La5B2N6 (C2/m) was studied in PBE, where its volumetric mass density equals 6.53 g/cm³, its energy relative to the most stable decomposition products equals -7 meV atom⁻¹, its crystal binding energy relative to isolated atoms equals 6.34 eV atom⁻¹ and its DOS at E$_{F}$ equals 0.11 per eV per atom. In the lab, La5B2N6 (monoclinic) shows a density of 6.55 g/cm³ (X-ray density).
Within r2SCAN+rVV10, tetragonal VCs$_{2}$Cl$_{6}$ (#139) is found to have a calculated VBM–CBM gap of 0.61 eV.
Within HSE06, alpha-Cs2MoO4 (Pnma) is found to have a calculated VBM–CBM gap of 6.30 eV.
KFeNiAs2 (Pmma) was studied in r²SCAN, where its volumetric mass density equals 4.82 g/cm³, its crystal binding energy relative to isolated atoms equals 3.60 eV atom⁻¹ and its DOS at E$_{F}$ equals 0.32 per eV per atom.
Within r2SCAN+D4, rhombohedral H$_{3}$OCl$_{3}$ (#160) is found to have a ΔH$_{f}$ of -0.69 eV atom⁻¹.
tetragonal CaSb$_{2}$O$_{4}$ (#139) (species: O2, start: crystal) was studied in r2SCAN+rVV10, where its total mass fraction releasable as O$_{2}$ equals 18.4 %.
Within r²SCAN, Nd(OH)3·H2O (P21/m) is found to have an average volume per atom of 9.1 Å³/atom.
tetragonal CrSe (#131) was studied in r²SCAN, where its maximum on-site magnetic moment equals 3.54 Bohr magnetons, its magnetisation μ$_{0M}$ equals 0.98 T and its magnetic energy difference ΔE = E$_{other}$ − E$_{FM}$ (lowest-energy other order) equals 5 meV per magnetic atom. When CrSe (phase not stated) is measured, the ordered moment is 2.9 μB (for Cr, in the basal plane, only the component perpendicular to c; non-collinear umbrella structure, total moment is larger, neutron diffraction).
monoclinic Cr$_{2}$NaO$_{4}$ (#11) was studied in r2SCAN+U (remark: the magnetic order is undecided), where its total magnetic moment per atom equals 0.71 μ_B/atom.
Within r²SCAN, orthorhombic AgNdAs$_{2}$ (#62) is found to have an average volume per atom of 21.9 Å³/atom. As measured, AgNdAs2 (Pmmn) has a volume of 21.34 Å³/atom (diffraction).
YMnGe (Pnma) was studied in PBE, where its total magnetic moment per atom equals 0.00 μ_B/atom.
Within optB86b-vdW, SnP (P63/mmc) is found to have a ΔH$_{f}$ of 0.06 eV atom⁻¹.
monoclinic PbI$_{2}$ (#14) was studied in PBE, where its ΔH$_{f}$ equals -0.62 eV atom⁻¹. When PbI2 (P-3m1) is measured, the formation enthalpy is -175.5 kJ/mol (standard enthalpy quoted from a thermochemical table).
Within r²SCAN, LiCrSe2 (Pnma) is found to have a volumetric mass density of 4.97 g/cm³ and a crystal binding energy relative to isolated atoms of 3.61 eV atom⁻¹.
Lu2CuPS2 (R3m) was studied in HSE06, where its calculated VBM–CBM gap equals 1.10 eV.
Within LAK, SrMgSi (Pnma) is found to have an average volume per atom of 25.3 Å³/atom.
triclinic FeAgS$_{2}$ (#1) was studied in r²SCAN, where its maximum on-site magnetic moment equals 3.48 Bohr magnetons, its magnetisation μ$_{0M}$ equals 0.14 T and its magnetic energy difference ΔE = E$_{other}$ − E$_{FM}$ (lowest-energy other order) equals -361 meV per magnetic atom.
Within HSE06, double perovskite ReBa$_{2}$NaO$_{6}$ is found to have a calculated VBM–CBM gap of 3.30 eV.
Within r²SCAN, cubic ordered Na$_{0.75}$Li$_{0.25}$Cl (#221) is found to have a volumetric mass density of 2.16 g/cm³, an energy relative to the most stable decomposition products of 23 meV atom⁻¹ and a crystal binding energy relative to isolated atoms of 3.32 eV atom⁻¹.
Within r2SCAN+rVV10, rhombohedral ScYSe$_{3}$ (#161) is found to have an average volume per atom of 26.1 Å³/atom.
Within DD-r2SCANH with spin-orbit coupling, Cs2Ca(TeO3)2 (R-3m) is found to have a calculated VBM–CBM gap of 6.41 eV.
rhombohedral CrSrKF$_{6}$ (#146) was studied in r2SCAN+U, where its ΔH$_{f}$ equals -3.44 eV atom⁻¹.
monoclinic V$_{2}$K$_{4}$O$_{7}$ (#12) was studied in r2SCAN+U, where its volumetric mass density equals 2.72 g/cm³ and its energy relative to the most stable decomposition products equals -14 meV atom⁻¹.
Within PBE, tetragonal HgCu$_{2}$O$_{4}$ (#88) is found to have a ΔH$_{f}$ of -0.40 eV atom⁻¹.
Within r2SCAN+rVV10, monoclinic NiRbO$_{2}$ (#12) is found to have an energy relative to the most stable decomposition products of 30 meV atom⁻¹.
cubic RuAg$_{2}$O$_{4}$ (#227) (double counting: following, kelvin: 600) was studied in PBEsol+DMFT at 600 K, where its proportion of states on the magnetic ions at that gap's poorer edge equals 0.0 %.
cubic Nb$_{4}$O$_{3}$ (#221) was studied in PBE, where its volumetric mass density equals 8.16 g/cm³, its energy relative to the most stable decomposition products equals 452 meV atom⁻¹, its crystal binding energy relative to isolated atoms equals 6.61 eV atom⁻¹ and its DOS at E$_{F}$ equals 0.51 per eV per atom.
Within r²SCAN, tetragonal SrLiKH$_{4}$ (#107) is found to have a volumetric mass density of 2.24 g/cm³ and an energy relative to the most stable decomposition products of 22 meV atom⁻¹.
Within PBE, tetragonal NiMgBN (#129) is found to have an average volume per atom of 10.2 Å³/atom.
RbCuWS4 (I-4) was studied in r2SCAN+rVV10, where its modulus of rigidity (G) equals 13.7 GPa and its Young's modulus equals 34.5 GPa.
Within r²SCAN, BeF2 (I-4) is found to have a total magnetic moment per atom of 0.00 μ_B/atom.
monoclinic AuAgS (#12) was studied in r2SCAN+rVV10, where its average volume per atom equals 22.3 Å³/atom.